Q: What does HSE06 hybrid DFT give for neutral antisite S on the Mo sublattice ($\mathrm{S_{Mo}}$) (next to 1 S, 1 Se and 4 Te) in monoclinic ordered MoS$_{0.5}$Se$_{0.5}$Te [#6] (supercell size: 36 atoms, reference: pure elements) (remark: doubtful: it includes the strain energy of another functional's geometry)?
A: The ΔE$_{f}$ is 5.08 eV.

Task: estimate the DFT (PBEsol) result for tetragonal Rb$_{3}$NiO$_{2}$(100) [#136] (6.2 Å thick) (remark: doubtful).
Answer: magnetic moment per atom 0.18 μB per atom

Q: What does r²SCAN0 give for Pb at the In position ($\mathrm{Pb_{In}}$) (site 1 of 4) in monoclinic ordered In$_{0.5}$Ga$_{0.5}$Se$_{0.875}$Te$_{0.125}$ [#6] (1 in every 8 substituted)?
A: The calculated largest spacing between adjacent energy levels near the Fermi level is 0.340 eV and the calculated HOMO-LUMO energy gap ΔE$_{HL}$ is 0.000 eV.

Task: estimate the PET-MAD-S 1.6 (machine-learned potential) result for Mo3PtSeS3Te4 [R3m].
Answer: volume 22.5 Å³ per atom

Q: What does HSEsol give for cubic Sc$_{4}$As$_{3}$Se [#221]?
A: The calculated band gap is 0.00 eV.

Q: What does LDA (VWN) give for orthorhombic W$_{2}$Mo(001) [#63] (4.5 Å thick) (remark: doubtful: it includes the strain energy of another functional's geometry)?
A: The E$_{surf}$ is 3.34 J m⁻².

Task: estimate the revPBE0 result for Cd at the In position ($\mathrm{Cd_{In}}$) (site 2 of 2) in monoclinic In$_{2}$B$_{5}$N$_{7}$ [#8] (dopant: Cd, 16.7%) (remark: doubtful).
Answer: net spin magnetisation per cell 0.000 Bohr magnetons and largest local spin magnetic moment μ$_{spin}$ 0.149 Bohr magnetons

Q: What does r²SCAN+rVV10 give for Sb at the Te position ($\mathrm{Sb_{Te}}$) (site 8 of 8) in trigonal W$_{2}$TiMoTe$_{8}$ [#156] (1 in every 24 substituted)?
A: The unit-cell parameter a is 3.593 angstrom, the cell parameter along the c axis is 27.91 angstrom, the avg. dopant–NN distance (3 neighbors) is 2.742 angstrom and the atomic volume change ΔΩ/Ω$_{0}$ is -0.733 %.

Task: estimate the DFT (PBEsol) result for trigonal SrLaCu$_{2}$Sb$_{2}$(11$\bar{2}$0) [#164] (8.8 Å thick).
Answer: E$_{surf}$ 1.05 J m⁻²

Task: estimate the r2SCAN meta-GGA result for a neutral vacant Si site ($\mathrm{Va_{Si}}$) in triclinic Zn$_{2}$GeSi$_{2}$O$_{8}$ [#2] (26 atoms per supercell) (remark: doubtful).
Answer: largest local spin magnetic moment μ$_{spin}$ 0.750 Bohr magnetons

Task: estimate the PET-OMAD-S (machine-learned potential) result for triclinic LiCdBO$_{3}$ [#2].
Answer: volume 11.0 Å³ per atom
Experimentally, LiCdBO3 (P-1) has a volume of 10.99 Å³/atom (diffraction).

Task: estimate the HSE06 hybrid DFT result for Ir at the Rh position ($\mathrm{Ir_{Rh}}$) in triclinic CrRh$_{2}$Se$_{4}$ [#2] (1 in every 8 substituted) (remark: doubtful: it includes the strain energy of another functional's geometry).
Answer: substitutional energy 0.61 eV